{"formula": "ordered GaP0.125As0.875", "sg": "Cm, no. 8", "xc": "PBE", "formation enthalpy [eV/atom]": -0.35}
{"formula": "WSSe", "sg": "P3m1, no. 156", "xc": "MS2", "remark": "doubtful: it includes the strain energy of another functional's geometry", "formation enthalpy [eV/atom]": -0.70}
{"formula": "ordered Ga0.2Al0.8As", "sg": "Imm2, no. 44", "xc": "PBE+D3", "formation enthalpy [eV/atom]": -0.47}
{"formula": "millerite (NiS)", "sg": "R3m", "xc": "PBEsol", "formation enthalpy [eV/atom]": -0.48, "lab value": "formation enthalpy = -82 kJ/mol (millerite, 298.15 K)"}
{"formula": "Ba4ZrTiSn2O12", "sg": "I4/mmm", "xc": "LDA", "remark": "doubtful: it includes the strain energy of another functional's geometry", "formation enthalpy [eV/atom]": -3.08}
{"formula": "D022 TiAl3", "xc": "PBE", "formation enthalpy [eV/atom]": -0.40, "lab value": "formation enthalpy = -34 kcal/mol, or -0.369 eV/atom"}
{"formula": "CsRbSBr3I3", "sg": "R3m, no. 160", "xc": "PW91", "remark": "doubtful: it includes the strain energy of another functional's geometry", "formation enthalpy [eV/atom]": -0.83}
{"formula": "ZnGeO3", "sg": "C2/c, no. 15", "xc": "SevenNet-l3i5 (machine-learned potential)", "formation enthalpy [eV/atom]": -1.55}
{"formula": "ordered Mg0.5Zn0.5O", "sg": "C2/m, no. 12", "xc": "SevenNet-0 (machine-learned potential)", "formation enthalpy [eV/atom]": -2.04}
{"formula": "V2PAsS6", "sg": "Cm, no. 8", "case": "two-dimensional (2D) nanosheet, 1L", "xc": "PET-OMat-S (machine-learned potential)", "remark": "doubtful: it includes the strain energy of another functional's geometry", "formation enthalpy [eV/atom]": -0.49}
{"formula": "In5AlSb6", "sg": "Pm", "xc": "SevenNet-0 (machine-learned potential)", "formation enthalpy [eV/atom]": -0.12}
{"formula": "BaZrTe6", "sg": "Amm2", "xc": "MACE-MPA-0 (machine-learned potential)", "remark": "doubtful: it includes the strain energy of another functional's geometry", "formation enthalpy [eV/atom]": -0.68}
{"formula": "RuPd3", "sg": "Pm-3m, no. 221", "xc": "PBEsol", "formation enthalpy [eV/atom]": 0.21}
{"formula": "ordered PdTe0.25Se1.75", "sg": "P3m1, no. 156", "xc": "PET-OMAD-S (machine-learned potential)", "formation enthalpy [eV/atom]": -0.33}
{"formula": "Ta3Mn3Sn2", "sg": "P-6m2, no. 187", "xc": "PBEsol", "formation enthalpy [eV/atom]": 0.11}
{"formula": "WS2", "sg": "P6_3/mmc, no. 194", "xc": "PBE", "remark": "doubtful: it includes the strain energy of another functional's geometry", "formation enthalpy [eV/atom]": -0.89, "lab value": "formation enthalpy = -259.4 kJ/mol (thermochemical tables)"}
{"formula": "half-Heusler HfNiSn", "sg": "F-43m, no. 216", "xc": "PBEsol", "remark": "doubtful: it includes the strain energy of another functional's geometry", "formation enthalpy [eV/atom]": -0.69}
{"formula": "AgBF4", "sg": "Cmcm", "xc": "PET-MAD-S 1.6+D3(BJ) (machine-learned potential)", "formation enthalpy [eV/atom]": -2.51}
{"formula": "ordered Cd0.75Hg0.25Te", "sg": "Cm, no. 8", "xc": "LDA", "remark": "doubtful: it includes the strain energy of another functional's geometry", "formation enthalpy [eV/atom]": -0.23}
{"formula": "Cs3AuGe4", "sg": "Pmmn, no. 59", "xc": "LDA", "formation enthalpy [eV/atom]": -0.37}
{"formula": "δ-AuSn", "sg": "P63/mmc", "xc": "PET-MAD-S 1.6 (machine-learned potential)", "formation enthalpy [eV/atom]": -0.12, "lab value": "formation enthalpy = -30.1 kJ/mol (NiAs type, 298 K)"}
{"formula": "TaNbW2S8", "case": "sheet", "xc": "PBE", "formation enthalpy [eV/atom]": -0.94}
{"formula": "GaAlNAs", "sg": "P3m1, no. 156", "xc": "LDA", "remark": "doubtful: it includes the strain energy of another functional's geometry", "formation enthalpy [eV/atom]": -0.45}
{"formula": "Cd3SeTe2", "sg": "Imm2, no. 44", "xc": "PBEsol", "formation enthalpy [eV/atom]": -0.42}
{"formula": "MgZnHf4N6I2", "sg": "I4/mmm, no. 139", "xc": "PBEsol", "formation enthalpy [eV/atom]": -1.21}
{"formula": "SnIrO4", "sg": "I4_1md, no. 109", "xc": "MACE-MPA-0 (machine-learned potential)", "formation enthalpy [eV/atom]": -1.30}
{"formula": "TiGeSi2N4O2", "sg": "P1, no. 1", "xc": "PBE", "formation enthalpy [eV/atom]": -1.39}
{"formula": "ordered W0.5Mo0.5S2", "sg": "Cm, no. 8", "xc": "PBE+D3(BJ)", "formation enthalpy [eV/atom]": -0.98}
{"formula": "TaNbCN", "sg": "R3m, no. 160", "xc": "r2SCAN", "remark": "doubtful: it includes the strain energy of another functional's geometry", "formation enthalpy [eV/atom]": -0.95}
{"formula": "CuAu7", "sg": "Fm-3m, no. 225", "xc": "optB88-vdW", "formation enthalpy [eV/atom]": 0.01}
{"formula": "HfSnS2Se2", "sg": "Cm, no. 8", "case": "two-dimensional (2D) nanosheet, 1L", "xc": "PBEsol", "remark": "doubtful: it includes the strain energy of another functional's geometry", "formation enthalpy [eV/atom]": -0.86}
{"formula": "BaCoMnGe2", "sg": "Fdd2, no. 43", "xc": "r2SCAN", "remark": "doubtful: it includes the strain energy of another functional's geometry", "formation enthalpy [eV/atom]": -0.29}